Computed values

compound; symmetry; case; theory; remark; result; expt.
Cu; -; (110) film, about 9 Å thick, with Pd for the outermost Cu; DFT (PBEsol); -; "mean distance to the nearest neighbour 2.513 Å; height between the outermost atoms 7.687 Å; distance from a replaced site to the nearest atom of the rest of the film 2.556 Å"; -
tetragonal PtCuAl4; I422, tetragonal; -; rSCAN; -; density of states within about 0.4 eV of the Fermi level 0.346 states/eV per atom; -
(110)-oriented L10 CuNi surface; -; slab thickness = 15.7 Å; DFT (PBE); -; theoretical band gap 0.00 eV; -
shandite-type Ni3Tl2S2; -; S-site Cl, with 25% chlorine; DFT (PBEsol); -; "lattice constant a 5.451 Å; mean distance from the doped site to its 3 nearest neighbours 2.230 Å; change in volume per atom 1.806 %"; -
(110)-oriented orthorhombic GeO2 surface; C2221, orthorhombic; slab thickness = 13.2 Å; HSE06@PBE; -; theoretical smallest direct gap 2.390 eV; bulk GeO2 (rutile, P42/mnm): band gap = 4.68 eV
(11-20)-oriented rhombohedral PbSiGe2 surface; R3m, rhombohedral; slab thickness = 4.2 Å; PBEsol+D3(BJ); doubtful: it includes the strain energy of another functional's geometry; surface energy 0.81 J/m2; -
trigonal Hf3CN2; P-3m1, trigonal; -; DFT (PBE); -; volume 12.0 Å³/atom; -
tetragonal BaO2; I4/mmm; (001) surface, 3.5 Å film; DFT (PBE); -; ionization energy 4.22 eV; -
(11-20)-oriented rhombohedral Ru2NiCu surface; R-3m, rhombohedral; slab thickness = 7.8 Å; DFT (PBE); -; work function 4.49 eV; -
monoclinic PdNiGeSi; Pm, monoclinic; Ge-site Pb (next to 2 Ge, 2 Ni and 4 Pd), sublattice concentration 1/8; DFT (PBEsol); -; substitution energy 1.33 eV; -
rhombohedral WSSe; R3m, rhombohedral; sheet, layer count 2; HSE06@PBE; -; theoretical smallest direct gap 1.782 eV; WSSe (alloy, P63/mmc): optical gap = 1.77 eV (1 layer, micro-photoluminescence peak)
(110)-oriented cubic RuGe surface; Pm-3m, cubic; slab thickness = 8.6 Å; DFT (PBEsol); -; work function 4.88 eV; -